First-principles data

Formula, Space group, System, Theory, Remark, Result, experiment
Li5GaN2Te, P4/mmm, -, LDA, doubtful, electron effective mass 0.20 m₀, -
LiCuB2Si2, P-3m1, -, PBE, -, density of states N(E) averaged over approximately EF ± 0.2 eV 0.164 states/eV per atom, -
ordered Mg₀.₂₅Cd₀.₂₅Zn₀.₅O, Pm, "+1.6% biaxial strain parallel to (001), zero out-of-plane strain", LDA, -, calculated minimum direct energy gap 0.542 eV, -
Nb₂Cd₃Sb₄ (niobium cadmium antimonide), P-43m, -, MACE-MPA-0 (machine-learned potential), without LO-TO splitting, highest optical phonon frequency at Γ 159 cm^-1, -
Ga₄AlBN₆, P3m1, -, PET-MAD-S 1.6 (machine-learned potential), -, formation energy from the elements -0.8 eV atom⁻¹, -
ferrous selenide (FeSe), Cmme, biaxially strained by -1.2% in the (001) plane, LDA, -, atomic volume 17 Å³/atom, "unstrained FeSe (P4/nmm): volume 19.68 Å³/atom (293 K, diffraction)"
gadolinium bromotungstate (GdWO₄Br), P-1, -, PBE+U, -, lattice parameter a 7.105 angstrom; b 7.456 angstrom; c lattice constant 11.14 angstrom, -
HfTaB₂ (hafnium tantalum boride), P4/mmm, -, TPSS, -, density of states N(E) averaged over approximately EF ± 0.2 eV 0.316 states/eV per atom; average Fermi velocity 7.709 10⁵ m/s, -
TiO2-II, Pbcn, -, PBEsol0, -, calculated bandgap energy 4.9 eV, "TiO2 (Pbcn): optical gap 3.18 eV (nanostructure, roughly, taken as an indirect gap, at an unstated temperature, by EELS and diffuse reflectance, on a nanocrystalline powder)"
Ag₆BiSbSe₆, R3, applied [11-20]–[1-100] shear of +4.5%, HSE06@PBE, -, calculated minimum direct energy gap 1.819 eV, -
Ca₃P₄ (calcium phosphide), Fdd2, -, r²SCAN, -, formation energy from the elements -1.1 eV atom⁻¹, -
alpha-alane (aluminium hydride), -, -, PBE, -, wavenumber of the lowest-lying optical phonon at the Brillouin zone centre (negative if imaginary) 308.0 cm^-1, -
ordered W₀.₅Mo₀.₅S₂, P-6m2, biaxially strained by +3% in the (0001) plane, GFN1-xTB (tight binding), doubtful: it relaxed to a cell whose proportions differ from the given one's by over 8%, energy difference ΔE with respect to the unstrained lattice 19.70 meV per atom; average in-plane stress (σxx + σyy)/2 (tensile > 0) 5.798 GPa, -
Cu₃In₄Sn intermetallic, P4mm, -, PBE+D3(BJ), doubtful, density of states N(E) averaged over approximately EF ± 0.2 eV 0.432 states/eV per atom, -
ordered KO₃Br₀.₅Cl₀.₅, R3m, +1.2% uniaxial strain parallel to [1-100], LDA, -, calculated minimum direct energy gap 4.199 eV, -
In2GaAl3N6, P3m1, at 10 GPa, HSE06@PBE, -, calculated bandgap energy 2.3 eV, -
nickel (Ni), Fm-3m, -, RPBE, -, net magnetic moment μ 0.7 μ_B/atom, saturation moment per atom 0.6 μB (fcc)
norsethite BaMgC₂O₆, R-3m, biaxially strained by +2.25% in the (10-10) plane, r²SCAN, -, electron effective mass 0.93 m₀, -
nitratine (NaNO3), R-3c, at 6 GPa, PBE, -, static dielectric constant κ 6, NaNO3 (R-3c) at ambient pressure: static permittivity 5.2 (293 K)
NbTeF₂, P4/mmm, -, r2SCAN+rVV10, "doubtful: the pseudopotential, basis or grid may have caused an error", atomic volume 23 Å³/atom, -
LiV₂O₂F₃, Cc, -, PBE+U, -, "calculated Eg sampled on the k-grid (possibly larger than the full-zone gap, set to 0 when less than 0.1 eV) 1.64 eV", -
ordered In₀.₅Ga₀.₅Se₀.₇₅Te₀.₂₅, P3m1, -, r2SCAN+rVV10, doubtful: it includes the strain energy of another functional's geometry, formation energy from the elements -0.6 eV atom⁻¹, -
ordered Al₀.₅Ga₀.₅BAs₂, P-42m, -, WC, doubtful, electron effective mass 0.35 m₀, -
cubic elpasolite Cs₂NaFeF₆, -, -, MACE-MPA-0 (machine-learned potential), -, atomic volume 18 Å³/atom, volume 16.68 Å³/atom (diffraction)
MoAsF, R3m, "uniaxial ε_[1-100] = +2.25%, ε⊥ = 0", PBE+D3(BJ), doubtful, electron effective mass 0.99 m₀, -
AuCuGe₂ (gold copper germanide), P-3m1, biaxially strained by -1% in the (10-10) plane, vdW-DF-cx, -, calculated bandgap energy 0.0 eV, -
cesium sodium lanthanum chloride (Cs₂NaLaCl₆), P4/mmm, -, PBEsol, -, wavenumber of the lowest-lying optical phonon at the Brillouin zone centre (negative if imaginary) -41.60 cm^-1, -
BiSbAs2O10, P-1, -, PBE, -, atomic volume 15 Å³/atom, -
hexagonal close-packed metallic lithium, -, -, RPBE, doubtful, density of states N(E) averaged over approximately EF ± 0.2 eV 0.480 states/eV per atom; average Fermi velocity 7.704 10⁵ m/s, -
ordered CuAl₀.₅Ga₀.₅O₂, P-3m1, -, revPBE, -, calculated bandgap energy 1.4 eV, "CuAl0.5Ga0.5O2 (alloy, R-3m): band gap 2.84 eV (optical absorption)"
ordered WS₁.₅Se₀.₅, -, two-dimensional (2D) nanosheet, r²SCAN, -, calculated bandgap energy 1.8 eV, -
HfPI, P3m1, -, LDA, -, elastic stiffness coefficient c13 8.67 GPa; elastic stiffness coefficient c33 50.05 GPa; elastic stiffness coefficient c44 15.06 GPa; Poisson's ratio from the Hill-averaged bulk and shear moduli 0.206, -